DFT results

compound  space group  system  theory  V/N [A^3/atom]  measured
ordered Hf0.5Ti0.5Si  Pmc21, no. 26  +1.2% strain applied along the [100] axis  DFT-PBEsol  15.8  -
Al3PAs2  Cm, no. 8  -  PET-OMAD-S (machine-learned potential)  22.0  -
trigonal caesium antimony chloride  P321, no. 150  biaxial ε∥ = -2.25%, (11-20) plane  DFT-PBE  35.2  unstrained Cs3Sb2Cl9 (P321): volume 33.68 Å³/atom (diffraction)
CSi3  R3m, no. 160  -  DFT-PBE  14.9  -
ordered BaZr0.5Ti0.5O3  P4/mmm, no. 123  -3% strain applied along the [110] axis  DFT-r2SCAN  13.6  -
Si4Ge3Sn  Pm  -  GFN1-xTB (tight binding)  23.7  -
Pt3TeSe5  P31m, no. 157  -3% strain applied along the [11-20] axis  rev-vdW-DF2  21.3  -
TiSiO4  Pmma  -  MACE-MPA-0 (machine-learned potential)  20.7  -
LaVMo2  P2/m, no. 10  -  PET-OMat-S (machine-learned potential)  20.1  -
TiTa  Cmmm, no. 65  -2.4% strain applied along the [100] axis  DFT-r2SCAN  17.5  -
Na2HgI4  I-4, no. 82  biaxial ε∥ = +2%, (001) plane  PET-OMat-S (machine-learned potential)  47.2  -
CrCoI4  Cmmm, no. 65  at a pressure of 2 GPa  PET-OMat-S (machine-learned potential)  28.5  -